{"formula": "HfTi2N", "sg": "Cmmm", "xc": "DFT (r2SCAN)", "density of states N(E) averaged over approximately EF ± 0.2 eV [states/eV per atom]": 0.418, "mean Fermi velocity ⟨vF⟩ [10⁵ m/s]": 3.779}
{"formula": "Pb₂La₄Ca₂ON", "sg": "#139", "xc": "DFT (r2SCAN)", "density of states N(E) averaged over approximately EF ± 0.2 eV [states/eV per atom]": 0.647}
{"formula": "Co₂NiGe₂", "sg": "#156", "xc": "r2SCAN+rVV10", "density of states N(E) averaged over approximately EF ± 0.2 eV [states/eV per atom]": 0.807}
{"formula": "AlB2-type zirconium diboride", "sg": "#191", "case": "[0001], [1-100] shear strain component = +4.5%", "xc": "SCAN", "density of states N(E) averaged over approximately EF ± 0.2 eV [states/eV per atom]": 0.104, "total energy per atom referenced to zero strain [meV atom⁻¹]": 16.73, "shearing stress (τ) [GPa]": 11.67}
{"formula": "SrPt2SiAl", "sg": "I-4m2", "case": "on the lattice of SrPt2GaAl", "xc": "MS0", "density of states N(E) averaged over approximately EF ± 0.2 eV [states/eV per atom]": 0.449}
{"formula": "CrB-type tantalum monoboride", "xc": "DFT (r2SCAN)", "density of states N(E) averaged over approximately EF ± 0.2 eV [states/eV per atom]": 0.201, "mean Fermi velocity ⟨vF⟩ [10⁵ m/s]": 6.821}
{"formula": "A15 V₃Ge", "case": "[001] axis strained by -1.5%, remaining dimensions unchanged", "xc": "WC", "density of states N(E) averaged over approximately EF ± 0.2 eV [states/eV per atom]": 1.496}
{"formula": "IrPdO4", "sg": "Cmmm", "case": "+2.25% biaxial strain in the (001) plane", "xc": "DFT (r2SCAN)", "density of states N(E) averaged over approximately EF ± 0.2 eV [states/eV per atom]": 0.342, "electron spin polarization in an energy window around EF [%]": -0.89, "max. atomic spin moment ms [μB]": 0.515, "total energy per atom referenced to zero strain [meV atom⁻¹]": 11.62, "mean in-plane stress σ∥ (positive = tensile) [GPa]": 7.327}
{"formula": "WMo₂B₂", "sg": "#127", "xc": "HISS+SOC", "density of states N(E) averaged over approximately EF ± 0.2 eV [states/eV per atom]": 0.376}
{"formula": "hafnium nitride", "sg": "#189", "xc": "DFT-LDA", "density of states N(E) averaged over approximately EF ± 0.2 eV [states/eV per atom]": 0.623}
{"formula": "In₂Al₂N₂PAs", "sg": "#25", "case": "biaxial ε∥ = -1%, (100) plane", "xc": "hybrid DFT (HSE06)", "density of states N(E) averaged over approximately EF ± 0.2 eV [states/eV per atom]": 0.095, "total energy per atom referenced to zero strain [meV atom⁻¹]": 2.134, "mean in-plane stress σ∥ (positive = tensile) [GPa]": -1.890}
{"formula": "Al₃Ni₂Mn", "sg": "#123", "xc": "DFT-LDA", "density of states N(E) averaged over approximately EF ± 0.2 eV [states/eV per atom]": 0.468, "electron spin polarization in an energy window around EF [%]": -16.94, "max. atomic spin moment ms [μB]": 1.910}
{"formula": "Pt₂SnSe₆", "sg": "#164", "case": "biaxial ε∥ = +1.5%, (0001) plane", "xc": "rVV10", "density of states N(E) averaged over approximately EF ± 0.2 eV [states/eV per atom]": 0.211, "total energy per atom referenced to zero strain [meV atom⁻¹]": 4.300, "mean in-plane stress σ∥ (positive = tensile) [GPa]": 1.907}
{"formula": "SnZnTi₂", "sg": "#123", "xc": "hybrid DFT (HSE06)", "density of states N(E) averaged over approximately EF ± 0.2 eV [states/eV per atom]": 0.466, "mean Fermi velocity ⟨vF⟩ [10⁵ m/s]": 5.449, "Hill shear modulus [GPa]": 75.15, "polycrystalline Young's modulus (Hill) [GPa]": 185.8, "elastic modulus C11 [GPa]": 186.6, "elastic modulus C12 [GPa]": 83.02}
{"formula": "Ru₂YGeP", "sg": "#107", "xc": "hybrid DFT (HSE06)", "density of states N(E) averaged over approximately EF ± 0.2 eV [states/eV per atom]": 0.273}
{"formula": "CoNi3", "sg": "I4/mmm", "xc": "DFT (r2SCAN)", "density of states N(E) averaged over approximately EF ± 0.2 eV [states/eV per atom]": 1.143, "mean Fermi velocity ⟨vF⟩ [10⁵ m/s]": 2.798, "electron spin polarization in an energy window around EF [%]": -76.75, "max. atomic spin moment ms [μB]": 1.962, "lab value": "CoNi3 (alloy, Fm-3m): ordered moment = 1.9 μB (for Co, neutron diffuse scattering)"}
{"formula": "AlNbTi", "sg": "#194", "case": "[11-20], [1-100] shear strain component = +2.4%", "xc": "OFR2", "density of states N(E) averaged over approximately EF ± 0.2 eV [states/eV per atom]": 0.449, "total energy per atom referenced to zero strain [meV atom⁻¹]": 2.481, "shearing stress (τ) [GPa]": 1.991}
{"formula": "VTaCSe2", "sg": "P3m1", "xc": "BEEF-vdW", "density of states N(E) averaged over approximately EF ± 0.2 eV [states/eV per atom]": 0.239}
{"formula": "ZrVSn", "sg": "I4/mmm", "xc": "SOGGA11", "density of states N(E) averaged over approximately EF ± 0.2 eV [states/eV per atom]": 0.728}
{"formula": "Al₄Pd₅Zn", "sg": "#123", "case": "constrained to the MgPd₅Al₄ lattice", "xc": "DFT-LDA", "density of states N(E) averaged over approximately EF ± 0.2 eV [states/eV per atom]": 0.338}
{"formula": "Ga₂Cu₂ScCa", "sg": "#164", "xc": "DFT (r2SCAN)", "density of states N(E) averaged over approximately EF ± 0.2 eV [states/eV per atom]": 0.427, "ħω_p (directional average) [eV]": 4.458, "intraband plasma frequency ωp (E ∥ ab) [eV]": 4.767, "Drude plasma frequency for light polarized along c [eV]": 3.767, "directionally averaged resistivity–mean free path product [10⁻¹⁶ Ω m²]": 15.92, "resistivity–mean free path product in the basal plane [10⁻¹⁶ Ω m²]": 14.42}
{"formula": "PbMn₃", "sg": "#194", "xc": "hybrid DFT (HSE06)", "density of states N(E) averaged over approximately EF ± 0.2 eV [states/eV per atom]": 0.460, "electron spin polarization in an energy window around EF [%]": -48.28, "max. atomic spin moment ms [μB]": 4.366}
{"formula": "ScPt2Si2", "sg": "C2/m", "xc": "SOGGA11", "density of states N(E) averaged over approximately EF ± 0.2 eV [states/eV per atom]": 0.337}
{"formula": "Cu₃AsS₄", "sg": "#215", "xc": "WC", "density of states N(E) averaged over approximately EF ± 0.2 eV [states/eV per atom]": 0.319}
{"formula": "SnGaMg₂", "sg": "#139", "xc": "hybrid DFT (HSE06)", "density of states N(E) averaged over approximately EF ± 0.2 eV [states/eV per atom]": 0.386, "mean Fermi velocity ⟨vF⟩ [10⁵ m/s]": 13.52, "Hill shear modulus [GPa]": 12.98, "polycrystalline Young's modulus (Hill) [GPa]": 35.71, "elastic modulus C11 [GPa]": 59.13, "elastic modulus C12 [GPa]": 42.82}
{"formula": "InZn₂MgCa", "sg": "#119", "xc": "hybrid DFT (HSE06)", "density of states N(E) averaged over approximately EF ± 0.2 eV [states/eV per atom]": 0.403, "elastic modulus C11 [GPa]": 38.14, "elastic modulus C12 [GPa]": 51.23, "elastic modulus C13 [GPa]": 43.61, "elastic modulus C33 [GPa]": 58.21, "elastic modulus C44 [GPa]": 24.10}
{"formula": "osmium disilicide", "sg": "#123", "xc": "DFT (PBEsol)", "density of states N(E) averaged over approximately EF ± 0.2 eV [states/eV per atom]": 0.210, "Hill shear modulus [GPa]": 100.6, "polycrystalline Young's modulus (Hill) [GPa]": 259.1, "elastic modulus C11 [GPa]": 387.2, "elastic modulus C12 [GPa]": 90.90, "elastic modulus C13 [GPa]": 104.6}
{"formula": "NiScC₂", "sg": "#38", "case": "constrained to the LaNiC₂ lattice", "xc": "hybrid DFT (HSE06)", "density of states N(E) averaged over approximately EF ± 0.2 eV [states/eV per atom]": 0.241, "mean Fermi velocity ⟨vF⟩ [10⁵ m/s]": 5.058}
{"formula": "nickel digermanide", "sg": "#140", "xc": "DFT (PBEsol)", "density of states N(E) averaged over approximately EF ± 0.2 eV [states/eV per atom]": 0.466, "ħω_p (directional average) [eV]": 5.827, "intraband plasma frequency ωp (E ∥ ab) [eV]": 6.008, "Drude plasma frequency for light polarized along c [eV]": 5.445, "directionally averaged resistivity–mean free path product [10⁻¹⁶ Ω m²]": 9.656, "resistivity–mean free path product in the basal plane [10⁻¹⁶ Ω m²]": 9.101}
{"formula": "MnV3P2", "sg": "I4mm", "xc": "r2SCAN+SOC", "density of states N(E) averaged over approximately EF ± 0.2 eV [states/eV per atom]": 0.653, "max. atomic spin moment ms [μB]": 3.408, "max. abs. orbital moment on a single atom [μB]": 0.011}
{"formula": "NiSnSb", "sg": "#216", "xc": "DFT-LDA", "density of states N(E) averaged over approximately EF ± 0.2 eV [states/eV per atom]": 0.607, "mean Fermi velocity ⟨vF⟩ [10⁵ m/s]": 6.760, "elastic modulus C11 [GPa]": 158.5, "elastic modulus C12 [GPa]": 66.87, "elastic modulus C44 [GPa]": -7.53}
{"formula": "Hf₃S₄Te₂", "sg": "#164", "xc": "DFT-LDA", "density of states N(E) averaged over approximately EF ± 0.2 eV [states/eV per atom]": 0.272}